Computed values

β-AlLi ([111] axis strained uniaxially by -3%) was studied in PBE+D4, where its mean atomic volume equals 15.2 A^3/atom.
MgZn2O3 in I4/mmm (-0.75% uniaxial strain along [001]) was studied in GGA-PBEsol, where its mean atomic volume equals 9.6 A^3/atom.
Within SevenNet-0 (machine-learned potential), 1T-PdTe2 ((0001) plane strained biaxially by +0.8%) is found to have a mean atomic volume of 25.7 A^3/atom. As measured, unstrained PdTe2 (P-3m1) has a volume of 23.90 Å³/atom (113 K, diffraction).
Within GGA-PBE, 2H-SiGe is found to have a mean atomic volume of 22.1 A^3/atom.
Within PET-MAD-S 1.6 (machine-learned potential), antifluorite K2S is found to have a mean atomic volume of 33.6 A^3/atom. Measurements on it find a volume of 33.65 Å³/atom (diffraction).
Within GGA-PBEsol, L10 CuAu (at p = 12 GPa) is found to have a mean atomic volume of 13.4 A^3/atom. Experimentally, CuAu (P4/mmm) at ambient pressure has a volume of 14.39 Å³/atom (diffraction).
hexagonal Al2Nb in P6/mmm was studied in r2SCAN+D3(BJ), where its mean atomic volume equals 15.9 A^3/atom.
D022 Al3Nb was studied in GGA-PBEsol, where its mean atomic volume equals 15.7 A^3/atom.
trigonal AlInPSb in P3m1 was studied in PET-OMAD-S (machine-learned potential), where its mean atomic volume equals 26.8 A^3/atom.
Within PET-MAD-S 1.6 (machine-learned potential), cubic NaK3F4 in Pm-3m is found to have a mean atomic volume of 17.6 A^3/atom.
Within GGA-PBEsol, monoclinic In3AlN4 in Cm is found to have a mean atomic volume of 14.1 A^3/atom.
Within GGA-PBEsol, tetragonal NbSiAs in P4/nmm ((001) plane strained biaxially by -3.6%) is found to have a mean atomic volume of 15.0 A^3/atom. Measurements on unstrained NbSiAs (P4/nmm) find a volume of 16.04 Å³/atom (diffraction).
Within GGA-PBEsol, tetragonal Cd2STe in P-4m2 is found to have a mean atomic volume of 29.3 A^3/atom.
Within GGA-PBEsol, trigonal SiC in P3m1 (at p = 7.5 GPa) is found to have a mean atomic volume of 10.0 A^3/atom. As measured, SiC (R3m) at ambient pressure has a volume of 10.33 Å³/atom (diffraction).
Within optB88-vdW, TiN is found to have a mean atomic volume of 9.6 A^3/atom. Measurements on it find a volume of 9.49 Å³/atom (diffraction).
Within GGA-PBE, rock salt LaTe in Fm-3m ((111) plane strained biaxially by -4.5%) is found to have a mean atomic volume of 33.6 A^3/atom. In experiments on unstrained LaTe (Fm-3m), the volume is 33.11 Å³/atom (diffraction).
hexagonal BaLiAs in P-6m2 (at p = 1 GPa) was studied in r²SCAN, where its mean atomic volume equals 26.5 A^3/atom.
Within PET-MAD-S 1.6 (machine-learned potential), SnTi2C MAX phase is found to have a mean atomic volume of 15.0 A^3/atom.
rhombohedral CdLa in R-3m was studied in GGA-PBEsol, where its mean atomic volume equals 28.8 A^3/atom. Experiment gives CdLa (Pm-3m) a volume of 29.89 Å³/atom (diffraction).
Within MACE-MPA-0 (machine-learned potential), Ru2GeTa in P4/mmm is found to have a mean atomic volume of 14.9 A^3/atom.
zinc blende CdSe ((001) plane strained biaxially by +1.6%) was studied in vdW-DF-cx, where its mean atomic volume equals 28.8 A^3/atom. When unstrained CdSe (P63mc) is measured, the volume is 28.05 Å³/atom (diffraction).
tetragonal TiZr2HfN4 in P4/mmm was studied in GGA-PBE, where its mean atomic volume equals 11.5 A^3/atom.
Within AM05, Ag (at p = 3 GPa) is found to have a mean atomic volume of 16.2 A^3/atom. Measurements on Ag (Fm-3m) at ambient pressure find a volume of 16.87 Å³/atom (diffraction).
hexagonal AlW2N in P6_3/mmc was studied in GGA-PBEsol, where its mean atomic volume equals 12.6 A^3/atom.